formula	space group	system	functional	result	experiment
Co16MoO37Te7	P1, #1	-	r²SCAN+U+rVV10	density 5.63 g/cm³; energy above competing phases 55 meV/atom	-
Ba3OSn	Imma, #74	-	r²SCAN+rVV10	volume 32.1 Å³ per atom	Ba3OSn (Pm-3m): volume 32.34 Å³/atom (diffraction)
HfLi2MgN4Zr	P21/m, #11	-	DFT (r2SCAN)	formation energy -1.47 eV per atom	-
TaMnCo2Sb2	I-42d	-	DFT (r2SCAN)	shear modulus 75 GPa; Young's modulus 193 GPa	-
LaNi2	P63/mmc, #194	C_i defect	DFT (r2SCAN)	binding energy of one added C atom 0.27 eV; volume that one added C atom takes up 10.4 Å³; change of the cell's net moment with one C atom added 0.00 μB	-
La8PtUTa6O32	P1	-	r²SCANh	calculated least direct gap 2.32 eV; density 7.87 g/cm³	-
Sr2(CO3)(OH)2	Cmcm, #63	-	HSE06+D3	volume 13.1 Å³ per atom	-
Mg2Te4Th	Pnma, #62	-	r²SCAN+rVV10	magnetic moment 0.00 μB per atom	-